DFT results

According to HSE06, the Zn₂PAt (110) surface (I4̄2d) (4.2 Å thick film) has a computed band gap of 3.11 eV. At the r2SCAN+D3(BJ) level, a 2D sheet of platinum disulfide (PtS₂) (P6₃mc) (4 layers thick) (remark: doubtful) shows an ionization energy of 6.15 eV. At the mBEEF level, a Mn dopant on a Lu site in fergusonite lutetium niobate (1/4 substitution) shows a net spin moment of the cell of 4 μB and a largest spin moment on one atom of 3.743 μB. At the PET-OMat-S (machine-learned potential) level, CoTi₂Ge₂ (P4/mbm) shows an energy of formation of -0.54 eV/atom. According to LDA, a sheet of SiSbTe3 (R-3) (2 layers) has a computed band gap of 0.72 eV. Experimentally, bulk SiSbTe3 (R-3) has a band gap of 0.6 eV (powder, optical absorption edge). At the r2SCAN+SOC level, a neutral Ga-on-Zr antisite (site 3 of 4) in Zr8Ga4CN3 (P-3m1) (48-atom cell) shows a density of states within about 0.4 eV of the Fermi level of 0.338 states/eV per atom. At the PET-MAD-S 1.6 (machine-learned potential) level, TaNb₂MoW₂ (C2/m) shows a shear modulus (Hill average) of 67.12 GPa, a Young's modulus (Hill average) of 178.2 GPa, a highest zone-centre vibration of the computed cell of 222.3 cm⁻¹, an energy of mixing from TaNb2Mo3 and TaNb2W3 in the P2/m structure of 0.036 meV/atom, a Poisson's ratio (Hill average) of 0.327 and a longitudinal speed of sound in a polycrystal of 4.376 km/s. At the r2SCAN level, a Ni dopant on a Pt site in YPt₂Pd (P4/mmm) (1/16 substitution) shows a lattice constant a of 4.055 Å, a lattice constant c of 4.155 Å, a mean distance from the doped site to its 12 nearest neighbours of 2.861 Å and a change in volume per atom of -0.633 %. At the r2SCAN+D3(BJ) level, GaAlBSb3 (Cm) shows a volume of 24.8 Å³/atom. At the r2SCAN+rVV10 level, a 2D sheet of CoCrS₂Br₂ (P2₁/m) (2 layers thick) shows an electron affinity of 5.73 eV. According to SevenNet-0 (machine-learned potential), Ruddlesden-Popper strontium orthotitanate (I4/mmm) has a volume of 14.0 Å³/atom. Measurements on it find a volume of 13.58 Å³/atom (diffraction). At the r2SCAN level, Si₅₅PC₈ (Cm) shows a lattice constant a of 17.41 Å, a lattice constant b of 14.56 Å and a lattice constant c of 12.05 Å. At the r2SCAN level, a Sb dopant on an As site in Sc₂PAs (P4/mmm) (1/8 substitution) shows a lattice constant a of 3.838 Å, a lattice constant c of 5.427 Å, a mean distance from the doped site to its 6 nearest neighbours of 2.796 Å and a change in volume per atom of 1.579 %. According to MACE-MPA-0 (machine-learned potential), Pb₃S₂Se (P2₁/m) has an energy of formation of -0.55 eV/atom. According to PBEsol, the Y₅AsSb₄ (001) surface (I4/mmm) (15.1 Å thick film) has a surface energy of 0.64 J/m2. According to HSE06, the PtAg₃ (010) surface (C2/m) (5.7 Å thick film) has a computed band gap of 0.00 eV. According to PBEsol, the Cd₃Zn₂S₂Te₃ (112̄0) surface (R3m) (6.4 Å thick film) has an electron affinity of 3.81 eV. At the PET-OMat-S (machine-learned potential) level, a Pd dopant on a Rh site in Rh₆B₂Sn₃Bi₂ (P6̄2m) (1/12 substitution) shows a substitution energy of 0.24 eV. According to r2SCAN+SOC, Ir₂Ni₃Cu₃Al₈ (P4mm) has a density of states within about 0.4 eV of the Fermi level of 0.327 states/eV per atom. At the HSE06 level, the (010) surface of Sc2VC2 (C2/c) (19.3 Å film) shows a computed band gap of 0.00 eV. According to r2SCAN+D3(BJ), a 2D sheet of SnAu₂F₈ (P1̄) (2 layers thick) has an electron affinity of 7.26 eV. At the HSE06 level, a neutral Se vacancy defect (next to 3 Ga and 3 In) in In₄GaTe₃Se₂ (Cm) (30-atom supercell, referenced to the pure elements) (remark: doubtful: it includes the strain energy of another functional's geometry) shows a defect formation energy of 1.15 eV. At the HISS level, the CaMgSb (100) surface (I4/mmm) (8.8 Å thick film) (remark: doubtful: the gap is so narrow that the bands may be crossed or inverted) shows a computed band gap of 0.10 eV. According to PBEsol+SOC, a (001)-oriented slab of yttrium oxide (Y₂O₃) (thickness ≈ 13 Å) has an ionization energy of 4.05 eV.